DFT results

Experiment gives SnO (P4/nmm) at ambient pressure a smallest direct gap of 2.27 eV. orthorhombic stannous oxide (space group Cmc2₁) (at 0.5 GPa) was studied in HSE06@PBE, where its calculated minimum direct band gap equals 2.232 eV.

orthorhombic ScGaAlN₃ (space group Imm2) (+1% (001) biaxial strain) was studied in PBE (remark: without LO-TO splitting), where its ω_max(Γ) equals 608 cm⁻¹.

In experiments on CuAlS2 (chalcopyrite, I-42d), the density is 3.47 g/cm³. Within rev-vdW-DF2, orthorhombic copper aluminum sulfide (space group Amm2) is found to have a mass density of 3.676 g/cc, an average nearest-neighbor distance of 2.352 Å, an a of 3.356 Å, a cell parameter along the b axis of 3.347 Å, a lattice constant c of 12.44 Å and a ⟨dNN⟩ (S site, 5-fold coordination) of 2.464 Å.

Within PBE, monoclinic Ta₃VO₈ (space group P2/m) (ε_biax = +2% in the (001) plane, all other strains zero) is found to have a DOS within ~0.4 eV of EF of 0.451 states/eV per atom, a spin polarization ratio near the Fermi energy of 32.77 %, a maximum spin magnetic moment on a single atom of 2.149 μB and an average in-plane stress (tensile positive) of 7.634 GPa.

Ge5C3 (space group Cm) was studied in PBEsol, where its atomic volume equals 14.4 Å3/atom.

Within HSE06@PBE, orthorhombic Ge₂N₂O (space group Cmc2₁) (-1.2% (100) biaxial strain) is found to have a calculated minimum direct band gap of 4.312 eV.

Within SevenNet-0 (machine-learned potential), rhombohedral LiAgCl₂ (space group R3̄m) is found to have a stiffness matrix element C11 of 23.11 GPa, a stiffness matrix element C12 of 10.01 GPa, a stiffness matrix element C13 of 17.24 GPa, a stiffness matrix element C33 of 101.3 GPa and a stiffness matrix element C44 of -2.29 GPa.

monoclinic PbSnSSe (space group Pm) was studied in LDA, where its directionally averaged hole effective mass (harmonic mean) equals 0.384 m0.

monoclinic CoIrAl₅ (space group Cm) was studied in MACE-MPA-0 (machine-learned potential), where its atomic volume equals 14.2 Å3/atom.

SiSn (space group F-43m) (-1% uniaxial strain along [111]) was studied in GFN1-xTB (tight binding), where its atomic volume equals 27.3 Å3/atom.

rhombohedral NaLuSe₂ (space group R3̄m) was studied in r2SCAN, where its lowest zone-center optical phonon frequency (negative if imaginary) equals 109.9 cm⁻¹.

Within MACE-MPA-0 (machine-learned potential), hexagonal Co₃NiCu₃Zn (space group P6̄m2) is found to have a lowest zone-center optical phonon frequency (negative if imaginary) of 84.54 cm⁻¹.

rhombohedral titanium orthosilicate (space group R3̄m) (at 8 GPa) was studied in PBE, where its volume strain εV equals -6.330 %.

Within MACE-MPA-0 (machine-learned potential), orthorhombic CaFe₂Te₄ (space group Imma) (remark: doubtful: it relaxed to a cell whose proportions differ from the given one's by over 8%) is found to have a Voigt–Reuss–Hill shear modulus of 8.99 GPa, an isotropic Young's modulus in the Voigt–Reuss–Hill (VRH) scheme of 25.03 GPa, a ν (Hill average) of 0.392, a vL (polycrystal) of 3.027 km s⁻¹, a polycrystalline transverse sound velocity of 1.277 km s⁻¹ and a Debye temperature derived from elastic moduli of 140.7 K.

Measurements on YNiSi3 (Cmmm) find a band gap of 0 eV (a metal, no gap). orthorhombic YNiSi₃ (space group Cmmm) was studied in PBE, where its calculated bandgap energy equals 0.00 eV.

Within MACE-MPA-0 (machine-learned potential), orthorhombic ordered Sn₀.₂₅Si₀.₇₅O₂ (space group Pmmm) is found to have a ΔEf of -2.39 eV/atom.

Within MEAM (force field), cubic ZrAg (space group Pm3̄m) is found to have a B0 of 108 GPa.

A 2D slab of cadmium(II) chloride was studied in PBEsol+D3, where its average in-plane Young's modulus of the sheet equals 30.52 N/m.

Within PET-MAD-S 1.6 (machine-learned potential), trigonal Ba₂MgF₆ (space group P3̄m1) (remark: without LO-TO splitting) is found to have an ω_max(Γ) of 573 cm⁻¹.

Within PBE+D3(BJ), trigonal ordered MoS₀.₅Se₁.₅ (space group P3̄m1) (+0.75% (0001) biaxial strain) is found to have an atomic volume of 19.3 Å3/atom.

In the lab, TaC (Fm-3m) shows a formation enthalpy of -34.3 kcal/mol (298 K). Within PBE, trigonal tantalum monocarbide (space group P3m1) is found to have a ΔEf of -0.10 eV/atom.

Zr₃AlC₂ MAX phase was studied in r2SCAN+rVV10, where its DOS within ~0.4 eV of EF equals 0.260 states/eV per atom.

Within LAK, orthorhombic HfMoSi (space group Pnma) is found to have a DOS within ~0.4 eV of EF of 0.384 states/eV per atom.

M'-type yttrium orthotantalate (-0.5% (100) biaxial strain) was studied in AM05, where its strain-induced change in total energy equals 0.519 meV per atom and its average in-plane stress (tensile positive) equals -1.379 GPa.

Within PBE0@PBE, RbBSe3 (space group P21/c) is found to have a calculated bandgap energy of 3.25 eV.

B4NAs3 (space group Pmm2) was studied in PBE+D3, where its calculated minimum direct band gap equals 0.186 eV.

Pd4Ga3Si (space group R3) was studied in PBEsol (remark: doubtful: it includes the strain energy of another functional's geometry), where its ΔEf equals -0.68 eV/atom.

Within PBEsol, trigonal TiV₂MoN₄ (space group P3m1) (P3m1 ordering, 4% unlike pairs) is found to have an atomic volume of 9.0 Å3/atom.

When unstrained BaMnSb2 (D023, I4/mmm) is measured, a = 4.53, c = 24.34 Å. BaMnSb2 (space group I4/mmm) (+0.75% uniaxial strain along [110]) was studied in PBE, where its a equals 4.482 Å, its lattice constant c equals 24.56 Å, its mass density equals 5.867 g/cc, its average nearest-neighbor distance equals 3.056 Å, its minimum first-shell coordination distance d_min of Mn equals 2.739 Å and its largest Mn–ligand distance in the first coordination shell equals 2.739 Å.

monoclinic ordered CdS₀.₅Se₀.₅ (space group Pm) (uniaxially strained by -1% along [100]) was studied in PBE, where its calculated bandgap energy equals 0.80 eV.

orthorhombic Ga₂AlNAs₂ (space group Imm2) was studied in PET-OMat-S (machine-learned potential), where its atomic volume equals 18.7 Å3/atom.

Within PBE0@PBE, orthorhombic LiYZr₂O₆ (space group Amm2) is found to have a calculated bandgap energy of 5.74 eV.